Crystal & Symmetry & System & observed & Functional & Remark & Result \\
\hline
Cd2AsBr & P3m1 & - & - & PET-MAD-S 1.6 (machine-learned potential) & - & formation energy -0.48 eV/atom \\
hexagonal Au3La & P63/mmc & - & - & DFT-PBEsol & - & density of states within about 0.2 eV of the Fermi level 0.427 states/eV per atom \\
B2 GaNi & - & copper substitutional on nickel (CuNi), 1 in every 16 substituted & - & MACE-MPA-0 (machine-learned potential) & - & substitution energy 0.77 eV \\
Al2InGa9N12 & Cm & neutral Al-on-Ga antisite (site 4 of 6), 24-atom cell & - & HSE06@PBE & - & computed widest gap near the Fermi level 3.359 eV; computed gap between filled and empty levels 3.359 eV \\
monoclinic Al4ScYN6 & Cm & oxygen substitutional on nitrogen (ON) (site 2 of 4), 1 in every 18 substituted & - & DFT-PBEsol & - & lattice constant a 5.695 Å; lattice constant b 10.05 Å; lattice constant c 4.990 Å; mean distance from the doped site to its 4 nearest neighbours 1.991 Å; change in volume per atom -0.390 % \\
tetragonal NbNO(100) slab & I41md & 5.9 Å slab & - & SCAN & doubtful: it includes the strain energy of another functional's geometry & surface energy 0.94 J/m2 \\
trigonal Ag6Sc3Na3As4P2 & P321 & neutral missing phosphorus atom (VP), 36-site supercell, all Δμ = 0 relative to the elemental phases & - & SevenNet-l3i5 (machine-learned potential) & - & formation energy 2.16 eV \\
Y3Au2 & P4/mbm & - & volume = 25.38 Å³/atom (293 K, diffraction) & MACE-MPA-0 (machine-learned potential) & - & volume 25.8 Å³/atom \\
trigonal NiCoTiSi6 & P3m1 & copper substitutional on silicon (CuSi) (next to 3 Co, 6 Si and 1 Ti), 1 in every 24 substituted & - & DFT (r2SCAN) & - & density of states within about 0.4 eV of the Fermi level 0.306 states/eV per atom \\
orthorhombic V3Ti5Si8 & Cmmm & neutral missing silicon atom (Va(Si)) (next to 4 Si, 6 Ti and 2 V), periodic cell with 32 atoms & - & DFT-PBEsol & - & density of states within about 0.4 eV of the Fermi level 0.753 states/eV per atom \\
trigonal AlTlPAs & P3m1 & - & - & DFT-PBEsol & - & volume 24.8 Å³/atom \\
hexagonal Mg3Sr & P63/mmc & - & - & DFT-PBE & - & volume 30.0 Å³/atom \\